Calculations on the (001) face of Na$_{2}$HgSe$_{2}$ [C2/m] with r2SCAN+rVV10 yield an IP of 5.4 eV.

With r2SCAN+rVV10, we obtain for the (001) face of V$_{2}$O$_{5}$ [Pnma] an IP of 9.1 eV.

Calculations on the (100) surface of GeSb4S8 [F-43m] with DFT-r2SCAN yield an IP of 5.3 eV.

With DFT-r2SCAN, we obtain for the (111) surface of Cs2HgRu(CN)6 [Fm-3m] an IP of 5.4 eV.

Calculations on the (151) face of Rb$_{5}$Gd$_{2}$Sc$_{3}$O$_{10}$ [C2/m] with r2SCAN+rVV10 yield an IP of 3.5 eV.

Calculations on a (010) slab of Li2BaSrP2 [Pnnm, orthorhombic] with DFT-r2SCAN yield an IP of 3.1 eV.

Calculations on the (0001) face of Pb$_{2}$MgCl$_{6}$ [P$\bar{3}$] with r2SCAN+rVV10 yield an IP of 7.4 eV.

Calculations on the (01$\bar{1}$5) face of Gd$_{2}$Th$_{2}$UO$_{10}$ [R$\bar{3}$m] with DFT-r2SCAN yield an IP of 6.1 eV.

Calculations on the (110) face of Ga$_{2}$S$_{3}$ [Cmc2$_{1}$] with DFT-r2SCAN yield an IP of 6.5 eV.

With DFT-r2SCAN, we obtain for the (0001) face of Li$_{2}$HfN$_{2}$ [P$\bar{3}$m1] an IP of 2.3 eV.

Calculations on the (112) face of Ba$_{5}$Bi$_{2}$O$_{2}$ [P4/mmm] with r2SCAN+rVV10 yield an IP of 3.1 eV.

Calculations on the (10-10) surface of SrZrN2 [P63/mmc] with DFT-r2SCAN yield an IP of 2.1 eV.

Calculations on the (100) surface of Li4CdTe3 [C2221] with r2SCAN+rVV10 yield an IP of 4.5 eV.

Calculations on the (010) surface plane of RhLiSiO4 [#62] with DFT-r2SCAN yield an IP of 5.5 eV.

With DFT-r2SCAN, we obtain for the (010) face of K$_{3}$Sr$_{2}$Ca$_{2}$Bi$_{3}$F$_{20}$ [Cmm2] an IP of 7.1 eV.

With r2SCAN+D4, we obtain for the (100) surface of GeSe [Pca21] an IP of 5.0 eV. Experiment gives GeSe (orthorhombic layered, Pnma) an ionisation energy of 5.12 eV ((100) face, UPS).

Calculations on the (001) face of BaHfN$_{2}$ [P4/nmm] with DFT-r2SCAN yield an IP of 2.1 eV.

Calculations on the (01$\bar{1}$2) face of CaSe [R$\bar{3}$m] with DFT-r2SCAN yield an IP of 5.4 eV.

With r2SCAN+D4, we obtain for the (100) surface of LiBiO2(OH)2 [C2/c] an IP of 6.7 eV.

With DFT-r2SCAN, we obtain for the (110) face of BaZn$_{2}$Al$_{2}$N$_{4}$ [P4/m] an IP of 1.9 eV.

With r2SCAN+rVV10, we obtain for the (001) surface of GeAsSe [Pnna] an IP of 5.9 eV.

With DFT-r2SCAN, we obtain for the (110) surface of Ga7RhO12 [P-1] an IP of 6.0 eV.

Calculations on the (100) face of RhAsSe [P2$_{1}$3] with r2SCAN+rVV10 yield an IP of 5.2 eV.

With DFT-r2SCAN, we obtain for the (001) surface of BeRh2O4 [Pnma] an IP of 5.7 eV.

Calculations on the (2-1-16) surface of Ni6In2O9 [R-3] with r2SCAN+U yield an IP of 5.2 eV.

With DFT-r2SCAN, we obtain for the (101) face of Zn$_{3}$Mo$_{2}$O$_{9}$ [P2$_{1}$/m] an IP of 6.9 eV.

With DFT-r2SCAN, we obtain for the (110) face of Si$_{2}$ON$_{2}$ [Pbcn] an IP of 6.9 eV.

Calculations on the (0001) face of AgCdBr$_{3}$ [R$\bar{3}$] with DFT-r2SCAN yield an IP of 7.0 eV.

With DFT-r2SCAN, we obtain for the (112) face of ZnSnN$_{2}$ [P$\bar{4}$m2] an IP of 5.5 eV.

Calculations on the (100) face of YZnWO$_{5}$ [Pbam] with DFT-r2SCAN yield an IP of 4.6 eV.

Calculations on the (100) face of In$_{2}$SbAs [P4$_{1}$2$_{1}$2] with r2SCAN+rVV10 yield an IP of 5.0 eV.

Calculations on the (100) surface of CdAlBS4 [I-4] with r2SCAN+rVV10 yield an IP of 6.7 eV.